First-principles data

* CrFe$_{6}$Ge$_{6}$ (No. 191): r2SCAN volume per atom 13.5 A^3/atom
* alpha-Bi$_{2}$O$_{5}$Se: r²SCAN+D3(BJ) volume per atom 15.8 A^3/atom [experiment: volume 15.91 Å³/atom (293 K, diffraction)]
* B2 lead sulfide, 6 GPa: PBEsol volume per atom 21.2 A^3/atom [experiment: PbS (Fm-3m) at ambient pressure: volume 26.15 Å³/atom (diffraction)]
* GeH$_{6}$Mg (No. 148): PBEsol volume per atom 8.7 A^3/atom
* Sr8AuN4 (R-3m), +1.2% shear strain between [11-20] and [0001]: MACE-MPA-0 (machine-learned potential) strain energy 0.138 meV atom⁻¹, shear component of the stress tensor 0.127 GPa
* AuNi$_{2}$Pt$_{2}$Sc (No. 44), +2.4% biaxial strain in (001), no Poisson relaxation: r2SCAN average nearest-neighbor distance ⟨d$_{NN}$⟩ 2.622 angstrom, minimum distance from Sc to its nearest neighbors 2.910 angstrom, maximum first-shell Sc–neighbour separation r$_{max}$ 3.178 angstrom
* W2MoCo2Ni7 (C2/m): CHGNet 0.3.0 (machine-learned potential) volume per atom 11.8 A^3/atom
* MgMnIrPt (F-43m): r2SCAN (remark: not the ground state) volume per atom 14.7 A^3/atom
* ordered Zr$_{0.5}$Ti$_{0.5}$N (No. 12), -3% [100] uniaxial strain: PBEsol volume per atom 10.5 A^3/atom
* ordered Ba$_{0.5}$Sr$_{0.5}$FeO$_{3}$ (No. 123), spin-parallel state: r2SCAN magnetization M 0.80 μ_B/atom
* Al$_{4}$As$_{5}$In$_{2}$Sb (No. 156): PBEsol hole effective mass (harmonic mean over directions) 0.157 m₀
* ordered CdBe$_{2}$Se$_{1.5}$S$_{1.5}$ (No. 1): PBEsol volume per atom 18.5 A^3/atom
* C12H12S4 (P21/c), at 3 GPa: optB88-vdW hole effective mass (harmonic mean over directions) 0.696 m₀
* ordered In$_{0.8}$Ga$_{0.2}$N (No. 82): PBEsol modulus of rigidity (Hill average) 60.17 GPa, Young's modulus (Voigt–Reuss–Hill average) 158.5 GPa, elastic stiffness coefficient c$_{11}$ 208.7 GPa, elastic stiffness coefficient c$_{12}$ 101.4 GPa, elastic stiffness coefficient c$_{13}$ 122.1 GPa, elastic stiffness coefficient c$_{33}$ 189.1 GPa
* chromium aluminum carbide (Cr$_{2}$AlC) (No. 160): HSE06 compression modulus 217 GPa [experiment: Cr2AlC (MAX 211): bulk modulus 166 GPa (anvil cell compression)]
* Pt2Ag3 (I4/mmm), on the lattice of Pt2Pd3: PBEsol mean density of states in a window of roughly ±0.2 eV centred on E$_{F}$ 0.448 states/eV per atom, modulus of rigidity (Hill average) 70.60 GPa, Young's modulus (Voigt–Reuss–Hill average) 194.3 GPa, elastic stiffness coefficient c$_{11}$ 372.2 GPa, elastic stiffness coefficient c$_{12}$ 176.8 GPa, elastic stiffness coefficient c$_{13}$ 238.0 GPa